{"formula": "HgGeS", "sg": "Pmmn", "xc": "r²SCAN+rVV10", "bulk modulus [GPa]": 23}
{"formula": "Ti7Sn3O20", "sg": "Cmmm", "xc": "r2SCAN", "bulk modulus [GPa]": 223}
{"formula": "Ca2PO3N", "sg": "Pnma", "xc": "r2SCAN", "bulk modulus [GPa]": 100}
{"formula": "tetragonal BaTiO3", "xc": "r2SCAN", "bulk modulus [GPa]": 115, "experiment": "bulk modulus = 162 GPa"}
{"formula": "Ba8HfTi7O24", "sg": "I4mm", "xc": "r2SCAN", "bulk modulus [GPa]": 124}
{"formula": "TiTaMoO6", "sg": "P-31c", "xc": "r²SCAN+U", "bulk modulus [GPa]": 185}
{"formula": "PrCdTl", "sg": "P6_3/mmc", "xc": "r2SCAN", "bulk modulus [GPa]": 55}
{"formula": "Y3Co11B4", "sg": "P6/mmm", "xc": "r2SCAN", "bulk modulus [GPa]": 179}
{"formula": "beta-SnSe", "xc": "r²SCAN+rVV10", "bulk modulus [GPa]": 34, "experiment": "SnSe (alpha-SnSe, GeS type, orthorhombic Pnma): bulk modulus = 31.1 GPa (synchrotron powder XRD in DAC)"}
{"formula": "MgC2", "sg": "P4_2/mnm", "xc": "r2SCAN", "bulk modulus [GPa]": 79}
{"formula": "KSn2I5", "sg": "I4/mcm", "xc": "r²SCAN+rVV10", "bulk modulus [GPa]": 14}
{"formula": "N2H9InP2O8", "sg": "Fdd2", "xc": "r2SCAN", "bulk modulus [GPa]": 82}
{"formula": "Co3GeSi2", "sg": "P6/mmm", "xc": "r2SCAN", "bulk modulus [GPa]": 197}
{"formula": "KSc(SO4)2", "sg": "P-3m1", "xc": "r2SCAN", "bulk modulus [GPa]": 23}
{"formula": "AuNb(PO4)2", "sg": "C2/m", "xc": "r2SCAN", "bulk modulus [GPa]": 14}
{"formula": "NiAs-type CoS", "sg": "P6_3/mmc", "xc": "r2SCAN", "remark": "In frozen waves, with the same functional and other k-points, the mode nearest to the one at 643i cm⁻¹ lies at 354i, so that frequency is doubtful", "bulk modulus [GPa]": 107}